crystal & space group & case & lab value & method & remark & result \\
\hline
Hg₂ZnTeS₂ & Cmc2₁ & - & - & r2SCAN+rVV10 & - & calculated direct gap E_g^dir 0.50 eV \\
Ti₂SiC MAX phase & - & (101̄1) face & - & r2SCAN & - & surface energy per unit area 2.26 J/m^2 \\
Sc3Ga5O12 & Ia-3d & (110) surface & - & r2SCAN & - & surface energy per unit area 1.85 J/m^2 \\
AgTi₃Se₆ & R3̄ & - & - & PBEsol & - & bulk elastic modulus 50 GPa \\
Mn3N & P6322 & (10-10) surface & - & r2SCAN+rVV10 & - & workfunction 3.48 eV \\
KSnSb & P6₃mc & - & optical gap = 0.54 eV (from a Tauc plot for an indirect gap, at an unstated temperature, by diffuse reflectance) & r2SCAN & - & calculated band-gap energy 0.57 eV \\
Ho₂O₂Te & I4/mmm & - & - & HSE06 & 4f levels left out & calculated direct gap E_g^dir 2.95 eV; calculated E_g (with SOC) 1.55 eV \\
ScHf₅N₅ & C2/m & (101) face & - & r2SCAN & - & surface energy per unit area 1.73 J/m^2 \\
BaMgSi & P4/nmm & - & - & r2SCAN & - & bulk elastic modulus 36 GPa \\
LaPt3Si & P4mm & - & - & r2SCAN & - & total magnetic moment per atom 0.00 μB/atom \\
Nd₃Pt₈Ga₃ & C2/m & - & - & r2SCAN & - & density ρ 13.76 g/cc; E_compound − E_competing phases 12 meV/atom; D(E_F) 0.36 per eV per atom \\
Hf₅Ge₃ & P6₃/mcm & - & - & r2SCAN & - & rigidity modulus 82 GPa; modulus of elasticity 206 GPa \\
FeCo3Ni3 & R3 & - & - & r2SCAN & - & mean atomic volume 10.8 Å^3/atom \\
AgCrS₂ & R3m & - & - & r2SCAN & - & formation energy per atom -0.73 eV/atom \\
MoPd₈ & I4/mmm & - & - & r2SCAN & - & bulk elastic modulus 201 GPa \\
K₃Cu₃As₂ & R3̄m & - & - & r2SCAN+rVV10 & - & bulk elastic modulus 30 GPa \\